DFT results

Formula	Symmetry	System	Functional	Remark	Result	experimental value
CrN	I4/mmm, No. 139	uniaxial strain ∥ [100]: -2%	DFT (LDA)	-	net magnetic moment 0.00 μB per atom	-
K2ScTlCl6	R3, No. 146	30% unlike-species pairs, R3 ordering	DFT-r2SCAN	-	formation energy -2.12 eV per atom	-
HfMoSi2C4	P3m1, No. 156	-	HISS	-	density of states within about 0.2 eV of the Fermi level 0.136 states/eV per atom	-
SeS	C2, No. 5	-	r²SCAN+D3(BJ)	-	volume 27.3 Å³ per atom	-
GaS	Fm-3m	on the lattice of GaSe	DFT-HSE06	-	density of states within about 0.2 eV of the Fermi level 0.435 states/eV per atom; mean Fermi velocity 8.269 10⁵ m/s; elastic constant C11 -13.37 GPa; elastic constant C12 63.23 GPa; elastic constant C44 28.84 GPa	-
L21 AuAgZn2	-	-	MACE-MPA-0 (machine-learned potential)	-	bulk modulus 103 GPa	-
Cs2CaMn2Te4	C2/m	-	vdW-DF-cx	-	net magnetic moment 0.00 μB per atom	-
EuPd	Cmcm, No. 63	-	PET-OMat-S (machine-learned potential)	-	volume 25.5 Å³ per atom	-
rhombohedral Lu6MoO12	R-3, No. 148	uniaxial strain ∥ [0001]: -2%	DFT-PBEsol	doubtful	mean electron effective mass 3.81 electron masses	-
corundum-type V2O3	R-3c	at 6 GPa	PET-OMat-S (machine-learned potential)	-	volume 10.4 Å³ per atom	V2O3 (R-3c) at ambient pressure: volume = 9.91 Å³/atom (diffraction)
CBr2Se4	Pna2_1, No. 33	at a pressure of 1 GPa	rVV10	-	volume 25.6 Å³ per atom	CBr2Se4 (Pna21) at ambient pressure: volume = 26.82 Å³/atom (diffraction)
Ti3W2Rh	P4/mmm	-	DFT-r2SCAN	-	lattice constant a 3.125 Å; lattice constant c 9.512 Å; density 10.98 g/cm³; mean distance to the nearest neighbour 2.717 Å	-
Ca2FeRu3Si2P2	C2	-	DFT-r2SCAN	-	lattice constant a 5.740 Å; lattice constant b 9.674 Å; lattice constant c 5.741 Å; density 5.806 g/cm³; mean distance to the nearest neighbour 2.448 Å	-
PbCd5Se4Te2	P3m1, No. 156	-	B3LYP	-	computed band gap 1.37 eV	-
Ni3Se2	Cmcm, No. 63	-	PBEsol+DMFT	-	largest lasting moment of a d shell in the paramagnet 0.203 μB; largest instantaneous moment of a d shell 1.031 μB; mass enhancement of the quasiparticles 1.703	-
Sc5Co4Sn	P4/mmm, No. 123	-	DFT (LDA)	-	density of states within about 0.2 eV of the Fermi level 0.558 states/eV per atom; shear modulus (Hill average) 52.34 GPa; Young's modulus (Hill average) 137.4 GPa; elastic constant C11 218.5 GPa; elastic constant C12 70.38 GPa; elastic constant C13 80.71 GPa	-
Cs2KRbTe6	Cm, No. 8	-	DFT-r2SCAN	-	lattice constant a 11.71 Å; lattice constant b 8.757 Å; lattice constant c 8.530 Å; density 4.391 g/cm³; mean distance to the nearest neighbour 3.183 Å; β of the conventional cell 90.04 °	-
LiNCO	R-3, No. 148	-	GW (G0W0 from PBEsol)	-	computed smallest direct gap 8.177 eV	-
KNiRhCl6	P-31m, No. 162	-	vdW-DF-cx	-	net magnetic moment 0.22 μB per atom	-
Co3CuInSb	P3m1, No. 156	-	WC	-	density of states within about 0.2 eV of the Fermi level 0.754 states/eV per atom; spin polarisation near the Fermi level 13.28 %; largest spin moment on one atom 0.478 μB	-
Hf2Ni4ZnAl	P-3m1, No. 164	-	DFT-r2SCAN	-	computed band gap 0.00 eV	-
V2Mn4GeSi	P4/mmm	P4/mmm order with 67% unlike pairs	DFT-PBEsol	-	net magnetic moment 0.22 μB per atom	-
NbW6	C2/m	-	MACE-MPA-0 (machine-learned potential)	-	lowest optical phonon at the zone centre (negative if imaginary) 96.74 cm⁻¹	-
CuIn5	Cmmm, No. 65	lattice fixed to that of AgIn5	DFT-r2SCAN	-	density of states within about 0.2 eV of the Fermi level 0.420 states/eV per atom	-
KNbS3	Amm2	-2.4% uniaxial strain along [001]	optPBE-vdW	doubtful: it relaxed to a cell whose proportions differ from the given one's by over 8%	volume 25.1 Å³ per atom	-
VSTe	I2_12_12_1, No. 24	-	DFT (LDA)	-	net magnetic moment 0.32 μB per atom	-
CSe2	P4_2/mnm, No. 136	at a pressure of 1 GPa	HISS	doubtful	hole mass (harmonic mean over directions) 0.702 m_e	-
KNiO6I	P312, No. 149	uniaxial strain ∥ [0001]: -1.2%	vdW-DF-C09	-	mean electron effective mass 2.56 electron masses	-
Pd7Ge	Fm-3m, No. 225	-	optPBE-vdW	-	Poisson's ratio (Hill average) 0.392; longitudinal speed of sound in a polycrystal 4.337 km/s; transverse speed of sound in a polycrystal 1.829 km/s; elastic Debye temperature 247.4 K	-
C16H8F6O6S2	P-1	-	mTASK	-	computed smallest direct gap 2.591 eV	-
Y4Ir7Si6	Im-3m, No. 229	-	DFT-PBEsol	-	volume 16.2 Å³ per atom	-
HfGeSi2O8	Pm, No. 6	-	DFT-PBEsol	-	computed band gap 1.93 eV	-